crystal & symmetry & system & theory & calculated band gap [eV] & measured \\
\hline
ordered Mg0.2Cd0.8Se & I-4 & (100) surface, 14.4 Å slab & HSE06 & 1.48 & - \\
Pt2PdTe6 & - & (11-20) surface slab, approximately 10 Å in thickness, {10-10}-oriented with respect to the parent hexagonal axes & r2SCAN & 0.00 & - \\
ordered WSe0.25S1.75 & Cm & - & GFN1-xTB (tight binding) & 2.04 & - \\
Ni5SiS2 & I4/mmm & - & PBEsol+DMFT & 0.00 & - \\
TiNiCu2 & P21/m & (010) surface, 5.6 Å slab & LDA & 0.00 & - \\
ScAuSnS2Se & Cmcm & (010) surface, 21.0 Å film & vdW-DF2 & 0.91 & - \\
Sr2Ag3In6 & P-62m & (10-10) surface, 7.3 Å film & PBEsol & 0.00 & - \\
Ta6Nb & C2/m & (100) surface, 10.3 Å slab & BEEF-vdW & 0.00 & - \\
Pd5Zn2Al & I4/mmm & (100) surface, 8.0 Å film & HSE06 & 0.00 & - \\
Mo5S3Se7 & Cm & - & HISS+SOC & 1.45 & - \\
LaPtInGa2 & P4/nmm & (100) surface, 6.6 Å slab & HISS+SOC & 0.00 & - \\
Rh2Ni3 & R-3m & (0001) surface, 10.3 Å slab & HSE06 & 0.00 & - \\
YGa3Al2N6 & P2 & - & r2SCAN & 2.52 & - \\
MgRh4Ge6 & I-42m & - & rev-vdW-DF2 & 0.00 & - \\
Cd4SnS5 & I4/mmm & (100) surface, 7.7 Å slab & rev-vdW-DF2 & 0.47 & - \\
ScTi2Co3 & P4/mmm & (101) surface, 11.3 Å slab & PBEsol+DMFT & 0.00 & - \\
Nb5Mo & P4/mmm & (110) surface, 6.9 Å slab & HISS & 0.00 & - \\
α-NaVO3 & C2/c & (001) surface, 11.1 Å slab & PBEsol & 2.99 & bulk NaVO3 (C2/c): band gap 3.1 eV (powder, 295 K, diffuse reflectance) \\
AuPb3 & I-42m & (100) surface, 9.0 Å film & HSE12s & 0.00 & bulk AuPb3 (tetragonal, I-42m): band gap 0 eV (a metal, no gap) \\
Zr3N4 & R-3m & (11-20) surface, 6.8 Å slab & r2SCAN & 1.61 & bulk Zr3N4 (phase not stated): band gap 2.2 eV (approximate value) \\
LaMnFeSi2 & I-4m2 & (100) surface, 7.9 Å slab & r2SCAN & 0.00 & - \\
Ba2N & R-3m & (10-11) surface, 16.8 Å slab & HSE06 & 0.00 & bulk Ba2N (R-3m): band gap 0 eV (metallic, no gap) \\
LaCuO3 & Pbcm & (100) surface, 8.0 Å film & HSE06 & 2.19 & - \\
CaIrO3 & R-3 & (0001) surface, 14.5 Å slab & optB88-vdW & 0.00 & bulk CaIrO3 (post-perovskite, Cmcm): band gap 0.34 eV (resistivity) \\